Simulation summary

InSn (P63/mmc) | optB86b-vdW (remark: doubtful) | Fermi-surface average of v_F 10.05 10⁵ m/s
Ni2Cu2Al intermetallic (I4/mmm), -1% equibiaxial strain in (001) | r²SCAN+rVV10 | calculated VBM–CBM gap 0.0 eV
Ga2AlNP2 (I-4m2) | PET-OMAD-S+D3(BJ) (machine-learned potential) | bulk modulus 109 GPa
NaAg3Cl2I2 (C2) | HSE06 hybrid DFT | effective mass of electrons 0.29 m_e
Ta4NbW intermetallic (C2/m), -1.6% equibiaxial strain in (010) | HSE06 hybrid DFT | DOS within ~0.2 eV of E_F 0.893 states/eV per atom | E(ε) − E(0) 9.297 meV/atom | mean in-plane stress σ_∥ (positive = tensile) -5.352 GPa
PtCu4 intermetallic (I4/m) | r2SCAN meta-GGA | V/N 12 Å³/atom
WMo2STe3Se2 (Cm), +1.5% equibiaxial strain in (001) | r²SCAN+rVV10 | longest Mo bond length in the first coordination shell 2.732 Å | out-of-plane strain ε_⊥ for the (001) orientation -1.064 %
Ru5Pb3 intermetallic (Cmmm) | GGA-PBEsol | bulk modulus 186 GPa
barium selenide BaSe2 (I4/mcm), lattice parameters set to CaSe2 values | WC | calculated min. direct gap 1.301 eV
silver gallium selenide AgGaSe2 (R-3m) | MACE-MPA-0 (machine-learned potential) (remark: without LO-TO splitting) | highest Γ-point phonon frequency 166 cm^-1 [expt.: AgGaSe2 (I-42d): highest zone-centre phonon = 252 cm⁻¹ (by infrared spectroscopy)]
Ir6SiGe (I-42m) | HSE06 hybrid DFT | DOS within ~0.4 eV of E_F 0.396 states/eV per atom | polycrystalline shear modulus in the Voigt-Reuss-Hill approximation 140.6 GPa | E_VRH 369.8 GPa | ω_max(Γ) of the simulation cell 421.0 cm^-1 | excess enthalpy over a mechanical mixture of I4/mcm Ir3Si and I4/mcm Ir3Ge 3.417 meV/atom | Hill-averaged Poisson ratio 0.315
ZrNbMo4 intermetallic (P-3m1), lattice parameters set to WNbMo4 values | GGA-PBEsol | lowest zone-center optical phonon frequency (negative if imaginary) 179.4 cm^-1